We ran HSE06@PBE on Li2 Nb1 S6 Ta1 (R3, no. 146) (biaxially strained by +2% in the (0001) plane) and found that its calculated bandgap energy is 1.85 eV. When tungsten diphosphide (WP₂) (Pa-3, no. 205) is calculated with PBEsol, the density of states N(E) averaged over approximately EF ± 0.4 eV is 1.244 states/eV per atom and the total energy with respect to the C2/m structure is 830.7 meV atom⁻¹. When I2 S1 Sr2 (Ibam, no. 72) is calculated with PBE, the me* is 0.33 m_0. When Al1 Ga5 In1 Sb7 (R3m, no. 160) (biaxially strained by +0.8% in the (10-10) plane) is calculated with PBE, the average volume per atom is 31.3 Å^3/atom. We ran optB86b-vdW on Cl6 Na2 Re1 (R-3, no. 148) (with the lattice vectors of ReAg₂Cl₆) and found that its maximum spin magnetic moment on a single atom is 2.344 μB. When BC8 elemental silicon is calculated with SCC-DFTB (tight binding), the transverse elastic wave velocity in the polycrystal is 4.811 km/s and the Debye temperature (elastic) is 601.6 K. Experiment gives it a Debye temperature of 517 K (polycrystal, calorimetric, low-temperature heat capacity). Experiment gives Si (Fd-3m) a transverse speed of sound of 5.5 km/s. When Al1 As3 Ga2 (P-4m2, no. 115) (biaxially strained by +3% in the (110) plane) is calculated with PBEsol, the directionally averaged hole effective mass (harmonic mean) is 0.074 m_0 and the mean in-plane stress (negative in compression) is 3.000 GPa. When In2PAs (R3m) (+2.4% biaxial strain in the (11-20) plane) is calculated with GFN1-xTB (tight binding), the elastic strain energy is 8.832 meV atom⁻¹ and the mean in-plane stress (negative in compression) is 2.203 GPa. We ran PBE on NiBi2 (C2/m) (-0.8% biaxial strain in the (001) plane) and found that its density of states N(E) averaged over approximately EF ± 0.2 eV is 0.477 states/eV per atom, its elastic strain energy is 0.822 meV atom⁻¹ and its mean in-plane stress (negative in compression) is -0.639 GPa. We ran PBEsol on Hf2 N3 Ti1 (P-3m1, no. 164) (biaxially strained by -3% in the (0001) plane) and found that its a-axis lattice constant is 3.035 Å, its c-axis lattice parameter is 7.789 Å, its ρ is 11.94 g cm⁻³, its average distance from each atom to its closest neighbor is 2.167 Å, its shortest Hf–neighbor distance in the first coordination shell is 2.200 Å and its maximum distance from Hf to its first-shell neighbors is 2.216 Å. When WReS4 (P-6m2) is calculated with PBE+D3(BJ), the a-axis lattice constant is 3.147 Å, the c-axis lattice parameter is 12.01 Å, the ρ is 8.038 g cm⁻³ and the average distance from each atom to its closest neighbor is 2.403 Å. When NbVO5 (Cm) (+2.25% shear strain between [010] and [100]) is calculated with PBE+U, the calculated bandgap energy is 1.83 eV. When S3 Se1 Ta1 W1 (P3m1, no. 156) is calculated with MACE-MPA-0 (machine-learned potential) (remark: doubtful: it includes the strain energy of another functional's geometry), the E_f is -0.83 eV/atom. When Ba2 O6 Ru1 Ti1 (C2/m, no. 12) is calculated with MACE-MPA-0 (machine-learned potential) (remark: without LO-TO splitting), the top zone-centre optical mode is 612 cm^-1. We ran LDA+U on tetragonal PbVO₃ (non-spin-polarized) and found that its average volume per atom is 11.2 Å^3/atom. In the lab, PbVO3 (P4mm) shows a volume of 13.45 Å³/atom (90 K, diffraction). When Cr1 Se2 V1 (C2/m, no. 12) (+2.4% uniaxial strain parallel to [010]) is calculated with PET-OMat-S (machine-learned potential) (remark: doubtful), the elastic strain energy is 2.500 meV atom⁻¹ and the axial stress under uniaxial loading (tensile positive) is 1.840 GPa. We ran GFN1-xTB (tight binding) on Ge2Si9C (P3m1) and found that its average volume per atom is 20.8 Å^3/atom. When MgAgAs-type ErAuSn is calculated with PBEsol, the density of states N(E) averaged over approximately EF ± 0.2 eV is 2.787 states/eV per atom, the avg. Fermi velocity vF is 0.714 10⁵ m/s, the spin polarization around the Fermi energy is -89.91 % and the maximum spin magnetic moment on a single atom is 2.564 μB. When Ag3 Hg3 Sn2 (Pmm2, no. 25) is calculated with PBEsol, the density of states N(E) averaged over approximately EF ± 0.2 eV is 0.326 states/eV per atom. We ran GFN1-xTB (tight binding) on 10H-carborundum (P3m1, no. 156) (+2% uniaxial strain parallel to [0001]) and found that its average volume per atom is 11.4 Å^3/atom. As measured, unstrained SiC (P3m1) has a volume of 10.34 Å³/atom (diffraction). When FeCoB2 (Amm2) (-2% uniaxial strain along [100]) is calculated with LDA, the net magnetization is 0.21 μ_B/atom. When Mo4TiN5 (R-3m) (on the lattice of Zr4TiN5) is calculated with TPSS, the density of states N(E) averaged over approximately EF ± 0.2 eV is 0.637 states/eV per atom. When barium ferroniobate (Ba₂FeNbO₆) (Amm2, no. 38) (biaxially strained by -0.5% in the (001) plane) is calculated with CHGNet 0.3.0 (machine-learned potential), the average volume per atom is 14.0 Å^3/atom. When CuGaW2O8 (P2) (+1.5% biaxial strain in the (100) plane) is calculated with PBE, the calculated lowest direct bandgap is 0.512 eV. We ran LDA on Cl1 Sb1 Sn1 (P3m1, no. 156) (remark: doubtful) and found that its density of states N(E) averaged over approximately EF ± 0.2 eV is 0.283 states/eV per atom. We ran PET-OMat-S (machine-learned potential) on ordered Ga₀.₅Al₀.₅N (R-3m, no. 166) and found that its compression modulus is 214 GPa. When ordered Ga₀.₅In₀.₅P (P3m1, no. 156) is calculated with PBEsol, the average volume per atom is 22.7 Å^3/atom. We ran PBEsol on a two-dimensional (2D) nanosheet of Cl1 Fe2 P1 (+1% uniaxial strain along the shortest lattice vector, other dimensions fixed) and found that its net magnetization is 1.08 μ_B/atom. When ordered Mg₀.₅Zn₀.₅O (R-3m, no. 166) (biaxially strained by -1.6% in the (0001) plane) is calculated with rSCAN, the calculated lowest direct bandgap is 3.545 eV. When Mg0.5Zn0.5O (alloy, P63mc) is measured, the band gap is 4.5 eV (film). When VNb2TaO8 (P2/m) (-1.5% biaxial strain in the (100) plane) is calculated with r²SCAN, the net magnetization is 0.22 μ_B/atom. When orthorhombic magnesium silicon nitride (-1% uniaxial strain parallel to [100]) is calculated with PBE, the a-axis lattice constant is 5.256 Å, the b lattice parameter is 6.524 Å, the c-axis lattice parameter is 5.030 Å, the ρ is 3.096 g cm⁻³, the average distance from each atom to its closest neighbor is 1.833 Å and the shortest Mg–neighbor distance in the first coordination shell is 2.078 Å. Experiment gives MgSiN2 (Pna21) a = 5.282, b = 6.459, c = 4.986 Å (293 K, powder XRD, on the paper's own axes). Experiment gives unstrained MgSiN2 (Pna21) a density of 3.14 g/cm³ (ceramic, 300 K). When rock-salt silver monofluoride (biaxially strained by -1% in the (110) plane) is calculated with LDA, the avg. Fermi velocity vF is 2.257 10⁵ m/s, the elastic strain energy is -0.211 meV atom⁻¹ and the mean in-plane stress (negative in compression) is 0.191 GPa.